DFT results

| Compound | Symmetry | System | measured | Theory | Result |
|---|---|---|---|---|---|
| Zr2TcIr | Fm-3m | - | - | DFT-r2SCAN | unscreened intraband plasma energy 4.10 eV; position of the lowest plasmon resonance 13.57 eV; fraction of incident sunlight absorbed by an opaque specimen 45 %; visible light transmittance of a 10 nm film 17 %; mean imaginary part of the interband dielectric function from 800 to 2500 nm 28 |
| SrMnNiAs$_2$ | I$\bar{4}$m2 | - | - | DFT-r2SCAN | magnetization M 0.6 μ_B/atom |
| C$_4$H$_7$N$_7$O$_4$ | P$\bar{1}$ | - | volume 9.74 Å³/atom (173 K, diffraction) | r2SCAN+rVV10 | volume per atom 9 Å³/atom |
| BeFeGe$_2$O$_6$ | C2/c | - | - | r2SCAN+U | heat of formation -2.0 eV atom⁻¹ |
| Ag$_5$NiBr$_8$ | Immm | - | - | r2SCAN+U+rVV10 | nearest-neighbour bond length d(Ni–Br) 2.59 Å; nearest-neighbour bond length d(Ag–Br) 2.72 Å |
| Ni5Pt4Au | P4/mmm | - | - | DFT-r2SCAN | magnetization 0.51 T; Fermi-level spin polarization -63 % |
| Ca$_2$Pd$_5$Zn$_2$Ga | P4/mbm | - | - | DFT-r2SCAN | CIELAB lightness 79; a* 5; CIELAB b* (+ yellow, − blue) 3; CIELAB chroma 6 |
| Nb4Au2CN | P-3m1 | - | - | DFT-r2SCAN | unscreened intraband plasma energy 4.48 eV; minimum unscreened plasma energy over polarizations 3.94 eV; position of the lowest plasmon resonance 15.78 eV; fraction of incident sunlight absorbed by an opaque specimen 42 %; visible light transmittance of a 10 nm film 19 %; width of the hyperbolic frequency range 0.00 eV |
| Sr$_4$AlSb$_4$ | P4$_2$/nmc | - | - | r2SCAN+rVV10 | nearest-neighbour bond length d(Al–Sb) 2.68 Å; nearest-neighbour bond length d(Sr–Al) 3.28 Å |
| Ca$_4$In$_3$Si | Pmm2 | - | - | DFT-r2SCAN | mean imaginary part of the interband dielectric function from 800 to 2500 nm 11 |
| LaCm3O4Br4 | Amm2 | - | - | r2SCAN+rVV10 shifted to the HSE06 gap | index of refraction for a-polarized light (589 nm) 2.14; b-axis refractive index at 589 nm 2.14; index of refraction along c at a wavelength of 589 nm 2.08 |
| NaAu$_2$Sb$_2$ | C2/m | - | - | r2SCAN+rVV10 | CIELAB lightness 72; a* 3; CIELAB b* (+ yellow, − blue) -3; CIELAB chroma 4 |
| BaRh$_2$B$_2$N | I4/mmm | - | - | DFT-r2SCAN | nearest-neighbour bond length d(B–N) 1.43 Å; nearest-neighbour bond length d(Rh–B) 2.27 Å; nearest-neighbour bond length d(Ba–N) 2.80 Å |
| MgIn2Al | I-4m2 | - | - | DFT-r2SCAN | electric field gradient V$_{zz}$ at Mg -0.13 ×10²¹ V/m²; (V$_{xx}$ − V$_{yy}$)/V$_{zz}$ at the Mg site 0.00; Mg quadrupolar coupling magnitude 0.631 MHz; highest zero-field quadrupole resonance frequency of the Mg nuclei 0.189 MHz; electric field gradient V$_{zz}$ at Al -0.09 ×10²¹ V/m²; (V$_{xx}$ − V$_{yy}$)/V$_{zz}$ at the Al site 0.00 |
| SnBi | P4/nmm | 119Sn Mössbauer spectrum | - | r2SCAN+rVV10 | Sn isomer shift relative to CaSnO$_3$ or SnO$_2$ 2.85 mm/s; Sn Mössbauer ΔE$_Q$ 0.01 mm/s |
| Fe$_2$Co$_8$Rh | C2/m | - | - | DFT-r2SCAN | smallest cobalt–cobalt separation d$_{min}$ 2.46 Å; nearest-neighbour bond length d(Fe–Co) 2.47 Å; nearest-neighbour bond length d(Co–Rh) 2.54 Å |